Calculated properties

Task: estimate the r2SCAN+rVV10 result for monoclinic VTe₂.
Answer: V/N 25.9 Å3/atom

Task: estimate the DFT-r2SCAN result for tetragonal Nb₃P (space group P4₂/n).
Answer: V/N 16.4 Å3/atom

In experiments on Li2Sr6Cr2ON8 (P-1), the volume is 15.15 Å³/atom (diffraction).
Q: What does DFT-r2SCAN give for Li2Sr6Cr2ON8 (space group P-1)?
A: The V/N is 15.1 Å3/atom.

In the lab, KNaEuTaO5 (P4/nmm) shows a volume of 14.78 Å³/atom (294 K, diffraction).
Q: What does DFT-r2SCAN give for tetragonal KNaEuTaO₅ (space group P4/nmm)?
A: The V/N is 14.7 Å3/atom.

In experiments on NiTe2 (P-3m1), the volume is 22.94 Å³/atom (diffraction).
Task: estimate the r2SCAN+rVV10 result for 1T-NiTe₂ (space group P3̄m1).
Answer: V/N 22.6 Å3/atom

Q: What does r2SCAN+rVV10 give for rhombohedral KCeS₂ (space group R3̄m)?
A: The V/N is 27.9 Å3/atom.

Task: estimate the DFT-r2SCAN result for rhombohedral BiAlF₆ (space group R3̄).
Answer: V/N 13.8 Å3/atom

Task: estimate the DFT-r2SCAN result for Y2ScN3 (space group P-3m1).
Answer: V/N 13.6 Å3/atom

Task: estimate the DFT-r2SCAN result for trigonal KLiTiF₆ (space group P312).
Answer: V/N 14.8 Å3/atom

Q: What does DFT-r2SCAN give for rhombohedral NiSc₇Cl₁₂ (space group R3̄)?
A: The V/N is 23.1 Å3/atom.

Task: estimate the r2SCAN+rVV10 result for tetragonal CuHg₂GaSe₄ (space group I4̄2m).
Answer: V/N 25.0 Å3/atom

Task: estimate the DFT-r2SCAN result for tetragonal Ba₅Al₃F₁₉ (space group I4/m).
Answer: V/N 14.7 Å3/atom

Task: estimate the DFT-r2SCAN result for monoclinic YMoN₃ (space group P2₁/m).
Answer: V/N 15.3 Å3/atom

Task: estimate the DFT-r2SCAN result for rhombohedral Sc₅C (space group R3̄m).
Answer: V/N 21.7 Å3/atom

In the lab, PbZrO3 (Pbam) shows a volume of 14.27 Å³/atom (100 K, diffraction).
Q: What does DFT-r2SCAN give for tetragonal PbZrO₃ (space group P4mm)?
A: The V/N is 14.6 Å3/atom.

Task: estimate the r2SCAN+rVV10 result for orthorhombic BaCaMgP₂ (space group Cmc2₁).
Answer: V/N 26.2 Å3/atom

Q: What does r2SCAN+rVV10 give for tetragonal AgAl₃As₂Te₂ (space group P4̄m2)?
A: The V/N is 26.3 Å3/atom.

Task: estimate the r2SCAN+U result for monoclinic Ca₂MnHfO₆ (space group P2₁/c).
Answer: V/N 11.5 Å3/atom

Measurements on TlMnZrF7 (P21/m) find a volume of 15.17 Å³/atom (293 K, diffraction).
Task: estimate the r2SCAN+U result for orthorhombic TlMnZrF₇ (space group Cmcm).
Answer: V/N 15.2 Å3/atom

Q: What does DFT-r2SCAN give for tetragonal CaCuMg₃₀O₃₂ (space group P4/mmm)?
A: The V/N is 9.4 Å3/atom.

Measurements on NdOBr (P4/nmm) find a volume of 20.49 Å³/atom (diffraction).
Task: estimate the DFT-r2SCAN result for tetragonal NdOBr (space group P4/nmm).
Answer: V/N 22.0 Å3/atom

Measurements on InP (F-43m) find a volume of 25.41 Å³/atom (diffraction).
Task: estimate the DFT-r2SCAN result for rock-salt InP.
Answer: V/N 20.7 Å3/atom

Q: What does r2SCAN+rVV10 give for tetragonal BiGaTeCl₄ (space group I4̄)?
A: The V/N is 30.6 Å3/atom.

Experiment gives CuTaN2 (R-3m) a volume of 12.38 Å³/atom (293 K, diffraction).
Task: estimate the DFT-r2SCAN result for delafossite-type CuTaN₂.
Answer: V/N 12.4 Å3/atom